hexagonal KSrCO3F [P-6m2]
functional: DFT (PBEsol)
lattice parameter along the a axis: 5.238 angstrom
lattice parameter c: 4.695 angstrom
density: 3.063 g/cm^3
average nearest-neighbor distance ⟨dNN⟩: 1.829 angstrom
shortest bond length from F to its first coordination sphere: 2.347 angstrom
longest F bond length in the first coordination shell: 2.347 angstrom
experiment: a = 5.26, c = 4.696 Å

rhombohedral VS2H [R3m]
functional: HSE06+D3(BJ)
electron effective mass: 0.76 mₑ

orthorhombic C5H7F2N5 [Pnma]
functional: r2SCAN+D3(BJ)+SOC
calculated band gap: 3.61 eV

Ca2Cu2AsSb [Ama2]
functional: r2SCAN meta-GGA
configurational energy (P-6m2 ordering taken as zero): -10.03 meV per atom

tetragonal TaCo3Al2 [P4/mmm]
functional: MACE-MPA-0 (machine-learned potential)
remark: without LO-TO splitting
highest optical phonon frequency at Γ: 341 cm⁻¹

tetragonal La2Ni4ZnAl3 [P-4m2]
functional: SCAN
electronic DOS in a window of about ±0.2 eV centered on the Fermi energy: 0.771 states/eV per atom

MnGa2Se4 [I-4], +1% uniaxial strain along [001]
functional: MACE-MPA-0 (machine-learned potential)
strain energy per atom: 0.264 meV per atom
longitudinal stress in uniaxial tension (+) or compression (−): 0.336 GPa

rhombohedral GaBPAs [R3m], under biaxial strain of +2.4% in the (0001) plane
functional: optB88-vdW
strain energy per atom: 12.76 meV per atom
average of the two in-plane principal stresses (tension taken as positive): 4.571 GPa

tetragonal Sr2HgGe [P4/mmm], P4/mmm-ordered, unlike-pair fraction 33%
functional: DFT (PBEsol)
refractive index at 193 nm: 0.774

tetragonal CdCoOS [P4/nmm]
functional: v2-sregTM
spectral reflectance at 589 nm: 28.61 %
refractive index at 589 nm: 2.166
k (589 nm): 1.454
refractive index at 193 nm: 1.767
k (193 nm): 1.245

orthorhombic Nb2Mo5Co [Pmmm]
functional: DFT (PBEsol)
average volume per atom: 15.3 A^3/atom

tetragonal Fe2AuPdNi4 [P4/mmm]
functional: DFT (PBEsol)
K0: 208 GPa